{"formula": "In5P2As2Sb", "sg": "R3m, rhombohedral", "xc": "r2SCAN", "cell volume per atom [Å³ per atom]": 28.6}
{"formula": "Co4HfNbSi4", "sg": "Cmmm, orthorhombic", "case": "under uniaxial strain of +1.6% in the [100] direction", "xc": "PBEsol", "cell volume per atom [Å³ per atom]": 12.8}
{"formula": "AgSbF6", "sg": "R-3", "xc": "r2SCAN", "remark": "doubtful: it relaxed to a cell whose proportions differ from the given one's by over 8%", "cell volume per atom [Å³ per atom]": 15.8, "expt.": "AgSbF6 (Ia-3): volume = 14.93 Å³/atom (diffraction)"}
{"formula": "InGa5P5Sb", "sg": "P3m1, trigonal", "xc": "GFN1-xTB (tight binding)", "cell volume per atom [Å³ per atom]": 23.8}
{"formula": "HfTiSnS6", "sg": "R3, rhombohedral", "xc": "vdW-DF3-opt1", "cell volume per atom [Å³ per atom]": 21.3}
{"formula": "Rb2AuCl", "sg": "Cmcm, orthorhombic", "case": "under uniaxial strain of -2.4% in the [010] direction", "xc": "HSE06", "cell volume per atom [Å³ per atom]": 37.5}
{"formula": "Sn5Si", "sg": "P-62m, hexagonal", "xc": "PET-MAD-S 1.6 (machine-learned potential)", "cell volume per atom [Å³ per atom]": 25.3}
{"formula": "PdPt2Cu", "sg": "P4/mmm, tetragonal", "xc": "optPBE-vdW", "cell volume per atom [Å³ per atom]": 14.9}
{"formula": "zircon-type ScVO4", "case": "6 GPa", "xc": "HSE06", "cell volume per atom [Å³ per atom]": 11.3, "expt.": "ScVO4 (I41/amd) at ambient pressure: volume = 11.72 Å³/atom (diffraction)"}
{"formula": "Sr3Sc2O6", "sg": "I4/mmm", "xc": "r2SCAN", "cell volume per atom [Å³ per atom]": 15.0}
{"formula": "Sn2Ge3C", "sg": "P3m1", "case": "+1.2% biaxial strain in the (10-10) plane", "xc": "MACE-MPA-0 (machine-learned potential)", "cell volume per atom [Å³ per atom]": 22.9}
{"formula": "Sr2Sn4Te5S", "sg": "C2/m, monoclinic", "xc": "optB88-vdW", "cell volume per atom [Å³ per atom]": 34.1}